First-principles data

silver(I) sulfide (space group Cmcm), relaxed from Cmcm; r2SCAN meta-GGA; lattice constant a 4.744 Å; cell length b 6.989 Å; c-axis lattice parameter 7.397 Å; ρ_calc 6.711 g/cm^3; nearest-neighbor distance averaged over all atoms 2.443 Å; minimum distance from Ag to any other atom 2.414 Å; vs measured: Ag2S (α, monoclinic, P21/c): density = 7.23 g/cm³
orthorhombic germanium monoselenide, (100)-plane biaxial strain: -0.8%; rev-vdW-DF2; lattice constant a 11.03 Å; cell length b 3.860 Å; c-axis lattice parameter 4.346 Å; ρ_calc 5.442 g/cm^3; nearest-neighbor distance averaged over all atoms 2.591 Å; smallest first-neighbour distance of selenium 2.591 Å; vs measured: GeSe (orthorhombic alpha-GeSe, Pnma): a = 10.833, b = 3.836, c = 4.395 Å (single crystal, 250.7 K, Pnma setting, single-crystal XRD, on the paper's own axes); unstrained GeSe (orthorhombic, Pnma): density = 5.6 g/cm³ (298 K)
SnHfLaNaO6 (space group I-4), -0.8% axial strain in the [110] direction; r2SCAN meta-GGA; lattice constant a 5.625 Å; c-axis lattice parameter 8.200 Å; ρ_calc 7.106 g/cm^3; nearest-neighbor distance averaged over all atoms 2.145 Å; smallest first-neighbour distance of lanthanum 2.464 Å; maximum first-shell bond length around lanthanum 2.464 Å
BaYMn2O5 (barium yttrium manganese oxide) (space group P4/mmm), +2.4% axial strain in the [001] direction; DFT (PBEsol) (remark: not the ground state); lattice constant a 3.865 Å; c-axis lattice parameter 7.561 Å; ρ_calc 6.119 g/cm^3; nearest-neighbor distance averaged over all atoms 2.102 Å; smallest first-neighbour distance of manganese 1.954 Å; maximum first-shell bond length around manganese 2.058 Å
W3MoS7Se (space group P3m1), -1% biaxial strain in the (0001) plane; PBE+D3(BJ); lattice constant a 3.136 Å; c-axis lattice parameter 24.49 Å; ρ_calc 7.568 g/cm^3; nearest-neighbor distance averaged over all atoms 2.410 Å; smallest first-neighbour distance of tungsten 2.397 Å; maximum first-shell bond length around tungsten 2.518 Å
ordered PtSi0.25Ge0.75 (space group Pm); DFT (PBEsol); lattice constant a 5.710 Å; cell length b 3.680 Å; c-axis lattice parameter 6.036 Å; ρ_calc 13.44 g/cm^3; nearest-neighbor distance averaged over all atoms 2.465 Å; cell angle beta (conventional cell) 90.19 deg
alpha-tungsten disilicide; DFT (PBE); lattice constant a 3.231 Å; c-axis lattice parameter 7.878 Å; ρ_calc 9.691 g/cm^3; nearest-neighbor distance averaged over all atoms 2.616 Å; smallest first-neighbour distance of tungsten 2.631 Å; maximum first-shell bond length around tungsten 2.634 Å; vs measured: a = 3.21, c = 7.829 Å (tetragonal), density = 9870 kg/m³ (C11b)
Y3Sc2InN6 (yttrium scandium indium nitride) (space group Cm), (001)-plane biaxial strain: +1%; DFT (PBEsol); lattice constant a 14.60 Å; cell length b 3.371 Å; c-axis lattice parameter 6.623 Å; ρ_calc 5.827 g/cm^3; nearest-neighbor distance averaged over all atoms 2.297 Å; smallest first-neighbour distance of indium 2.295 Å
InGaAlN3 (indium gallium aluminum nitride) (space group Imm2), (001)-plane biaxial strain: +1.2%; DFT (PBEsol); lattice constant a 3.296 Å; cell length b 3.298 Å; c-axis lattice parameter 13.70 Å; ρ_calc 5.653 g/cm^3; nearest-neighbor distance averaged over all atoms 1.971 Å; smallest first-neighbour distance of nitrogen 1.918 Å
CoVO4 (cobalt vanadium oxide) (space group Cmmm), (100)-plane biaxial strain: -1%; DFT (PBE); lattice constant a 6.259 Å; cell length b 6.256 Å; c-axis lattice parameter 2.810 Å; ρ_calc 5.248 g/cm^3; nearest-neighbor distance averaged over all atoms 1.873 Å; smallest first-neighbour distance of oxygen 1.869 Å
cubic perovskite NbSrO3; DFT (PBE); lattice constant a 4.060 Å; ρ_calc 5.672 g/cm^3; nearest-neighbor distance averaged over all atoms 2.198 Å; vs measured: a = 4.02 Å (cubic perovskite)
LiPt (space group Pm-3m); DFT (PBE); lattice constant a 2.950 Å; ρ_calc 13.07 g/cm^3; nearest-neighbor distance averaged over all atoms 2.555 Å
Sr2FeBiO6 (space group I4/mmm); PBE+U; lattice constant a 5.816 Å; c-axis lattice parameter 8.198 Å
Cd2STe (space group R3m), at 0.5 GPa; DFT (PBEsol); lattice constant a 4.342 Å; c-axis lattice parameter 42.72 Å; ρ_calc 5.493 g/cm^3; nearest-neighbor distance averaged over all atoms 2.616 Å; smallest first-neighbour distance of tellurium 2.751 Å; maximum first-shell bond length around tellurium 2.807 Å
stannous oxide (space group Pmn21); rev-vdW-DF2; lattice constant a 3.365 Å; cell length b 5.862 Å; c-axis lattice parameter 3.860 Å; ρ_calc 5.874 g/cm^3; nearest-neighbor distance averaged over all atoms 2.149 Å; minimum distance from Sn to any other atom 2.149 Å; vs measured: SnO (cubic or tetragonal): density = 6.446 g/cm³
CaCuP (space group P63/mmc), +1.5% biaxial strain in the (0001) plane; r2SCAN meta-GGA; lattice constant a 4.074 Å; c-axis lattice parameter 7.819 Å; ρ_calc 3.977 g/cm^3; nearest-neighbor distance averaged over all atoms 2.588 Å; smallest first-neighbour distance of copper 2.352 Å; maximum first-shell bond length around copper 2.352 Å; vs measured: unstrained CaCuP (P63/mmc): a = 4.06, c = 7.811 Å (powder XRD)